{"compound": "scandium nickel germanide ScNi₂Ge", "space_group": "P6₃/mmc", "system": "(11-20) surface plane", "method": "the study of adsorption in HSE06+D4 (starting from r2SCAN's structures)", "adsorption energy of O by HSE06+D4 [eV]": -1.835}
{"compound": "rubidium aluminum molybdenum oxide RbAlMo₂O₈", "space_group": "P-3m1", "method": "r2SCAN+rVV10", "density [g/cm³]": 3.69, "energy above competing phases [meV/atom]": -5, "cohesive energy [eV/atom]": 5.72}
{"compound": "Ca-Ag compound Ca₃Ag₈", "space_group": "Im-3m", "method": "r²SCAN", "volume [Å³/atom]": 22}
{"compound": "Zn2Sc2O5", "space_group": "R3m", "system": "(01-12) surface", "method": "r²SCAN", "surface energy [J/m2]": 1.2}
{"compound": "SnCsSbTe₃", "space_group": "P2₁/m", "method": "HSE", "theoretical band gap [eV]": 1.1}
{"compound": "Hf₂CN₄", "space_group": "P-3m1", "method": "HSE", "formation energy [eV/atom]": -1.2}
{"compound": "Ti-Co-Ga compound Ti₃Co₄Ga", "space_group": "R-3m", "method": "GGA-PBEsol", "largest atomic moment [μB]": 0.86, "magnetisation [T]": 0.33, "size of the spin polarisation at Fermi level [%]": 46, "lead of parallel spins over the best other order [meV per magnetic atom]": 21}
{"compound": "As3Te4", "space_group": "R-3m", "system": "(10-17) surface", "method": "DFT-LDA", "surface energy [J/m2]": 0.3}
{"compound": "InSbSe", "space_group": "P2₁/m", "method": "r2SCAN+rVV10", "theoretical least direct gap [eV]": 1.19}
{"compound": "rubidium aluminum antimonide Rb₆AlSb₃", "space_group": "P2₁/m", "method": "r2SCAN+rVV10", "formation energy [eV/atom]": -0.6}
{"compound": "Sc₁₆CuGe₇Se₃₂", "space_group": "P-43m", "system": "(100) surface plane", "method": "r²SCAN", "surface energy [J/m2]": 0.3}
{"compound": "scandium zirconium germanide Sc₂Zr₃Ge₄", "space_group": "P2₁/c", "system": "(001) surface plane", "method": "r²SCAN", "work function [eV]": 3.6}
{"compound": "vanadium oxide VO", "space_group": "Pmmn", "system": "(100) surface plane, on: cation", "method": "r2SCAN+U", "remark": "with the H2O split", "adsorption energy of H2O on a metal or metalloid ion [eV]": -2.57}
{"compound": "GeTeSe", "space_group": "P2₁/m", "system": "(20-1) surface plane", "method": "r2SCAN+rVV10", "surface energy [J/m2]": 0.3}
{"compound": "orthorhombic Cu₅CsS₃", "method": "r2SCAN+rVV10", "bulk modulus [GPa]": 47}
{"compound": "tantalum nickel silicide TaNiSi", "space_group": "Pnma", "method": "r²SCAN", "elongation of the equilibrium shape": 1.03, "flatness of the equilibrium shape": 1.01, "share of the equilibrium shape on its main form of face [%]": 33, "mean surface energy of the equilibrium shape [J/m²]": 2.587, "formation energy of a 5 nm particle [eV per atom]": -0.445, "sphericity of the equilibrium shape": 0.95}
{"compound": "FeLiPO₄", "space_group": "Pnma", "method": "r2SCAN+rVV10", "volume [Å³/atom]": 10, "experimental value": "volume 10.41 Å³/atom (diffraction)"}
{"compound": "ordered ZnTe₀.₈₇₅Se₀.₁₂₅", "space_group": "P-42m", "method": "HSE06 with spin-orbit coupling where it matters, at 300 K", "density-of-states mass of the holes in HSE06 [mₑ]": 0.67}
{"compound": "TiZnGa2", "space_group": "P4/mmm", "system": "(212) surface", "method": "r2SCAN+rVV10", "surface energy [J/m2]": 1.7}
{"compound": "NiBaTeO₆", "space_group": "P312", "method": "r2SCANh", "magnetic moment [μB/atom]": 0.0}
{"compound": "titanium niobium oxide TiNb₃O₆", "space_group": "R-3", "method": "HSE", "theoretical least direct gap [eV]": 1.54}
{"compound": "nickel tin boride Ni₂₀Sn₃B₆", "space_group": "Fm-3m", "system": "(111) surface plane", "method": "r²SCAN", "adsorption energy of H by r2SCAN [eV]": -0.81}
{"compound": "strontium platinum titanium oxide Sr₂PtTiO₆", "space_group": "I4/m", "system": "nickel interstitial defect", "method": "the study of a defect (r2SCAN, against HSE06's band edges, with one trapped carrier's self-interaction removed)", "defect's formation energy in mid-gap, under the growth that favours it [eV]": 3.92, "interstitial's formation energy in mid-gap, from its element [eV]": 2.08}
{"compound": "scandium titanium nitride ScTiN₂", "space_group": "I4₁/amd", "method": "r²SCAN", "formation energy [eV/atom]": -2.0}
{"compound": "iron aluminum bismuth antimonide FeAl₃₁Bi₁₆Sb₁₆", "space_group": "C2", "method": "HSE", "theoretical band gap [eV]": 0.8}
{"compound": "TmCuSb2", "space_group": "P4/nmm", "method": "r²SCAN", "volume [Å³/atom]": 22}
{"compound": "Cu4ZrTe4", "space_group": "P-43m", "method": "r²SCAN", "formation energy [eV/atom]": -0.4}
{"compound": "Sr-Pd-Cu compound SrPd₃Cu₂", "space_group": "P6/mmm", "method": "r²SCAN", "volume [Å³/atom]": 17}
{"compound": "Ca-Ni-Rh compound Ca₂Ni₃Rh", "space_group": "R-3m", "method": "r2SCAN+rVV10", "remark": "37% if the elements aren't told apart", "share of the equilibrium shape on its main form of face [%]": 29}
{"compound": "LuPt8", "space_group": "I4/mmm", "system": "(301) surface", "method": "BEEF-vdW, on RPBE's structures", "adsorption energy of H by BEEF-vdW [eV]": -0.42, "adsorption energy of S by BEEF-vdW [eV]": -1.75, "adsorption energy of H less that of S by BEEF-vdW [eV]": 1.32}
{"compound": "CuAsSe", "space_group": "Pnma", "method": "r²SCAN", "formation energy [eV/atom]": -0.2}
{"compound": "mercury indium sulfide Hg₂In₂S", "space_group": "R-3m", "system": "(01-12) surface plane", "method": "r2SCAN+rVV10", "work function [eV]": 4.1}